DFT results

V₂MnFe (110) [P4/mmm], slab thickness = 4.0 Å
functional: BLYP
remark: doubtful
E_vac − E_F: 3.81 eV

CrNiSe₂ [P3̄m1]
functional: DFT-PBEsol
average DOS within approximately ±0.4 eV of the Fermi level: 0.625 states/eV per atom
electron spin polarization in an energy window around E_F: 40.68 %
maximum local spin moment: 2.596 μ_B

Ga₂BiSe₄ [P4/nnc]
functional: DFT-PBEsol
formation energy: -0.52 eV atom⁻¹

GeBi₂Te₄ [R3̄m]
functional: DFT-r2SCAN
remark: doubtful: it includes the strain energy of another functional's geometry
formation energy: -0.18 eV atom⁻¹
experiment: formation enthalpy -149.8 kJ/mol, or -0.2218 eV/atom (powder, 298 K, EMF of concentration cells)

SrSnP [P4/nmm]
functional: MACE-MPA-0 (machine-learned potential)
cell volume per atom: 28.9 Å3/atom

YNbO₄ [P2/c]
functional: DFT-r2SCAN
computed bandgap energy: 3.86 eV
experiment: YNbO4 (C2/c): optical gap 4.4 eV (luminescence excitation spectrum)

A-type Sc₂O₃ (0001), slab thickness = 5.5 Å
functional: DFT-PBEsol
EA: 3.19 eV

ZrSiO₄ (110) [I4₁/amd], slab thickness = 4.7 Å
functional: PET-OMAD-S (machine-learned potential)
surface energy per unit area: 1.27 J m⁻²

CdHgTe2 [P3m1]
functional: DFT-PBEsol
a-axis lattice constant: 4.596 Å
lattice parameter c: 7.533 Å

ordered In₀.₅Ga₀.₅O [R3m], atomically thin sheet, 2L
functional: DFT (LDA)
cleavage energy: 0.43 J m⁻²

W₅Mo [Cmmm]
functional: DFT-PBE
cell volume per atom: 16.1 Å3/atom

ordered Mg₀.₅Zn₀.₅Cl₂, atomically thin sheet
functional: DFT (LDA)
ionization potential: 8.10 eV

ScSbSeTe₂ [R3m], substitutional Cl on the Te site (Cl_Te) (next to 3 Sc), 25% Cl doping
functional: r2SCAN+rVV10
average DOS within approximately ±0.4 eV of the Fermi level: 0.453 states/eV per atom

ZnRh2O4 [Fd-3m]
functional: HSE06@PBE
computed bandgap energy: 2.65 eV
experiment: band gap 2.2 eV (spinel, approximate)

RuNiAl₆ [P6̄m2]
functional: LAK
average DOS within approximately ±0.4 eV of the Fermi level: 0.276 states/eV per atom

La2CuSi [P4/mmm], (110) surface, 5.1 Å film
functional: MACE-MPA-0 (machine-learned potential)
surface energy per unit area: 0.61 J m⁻²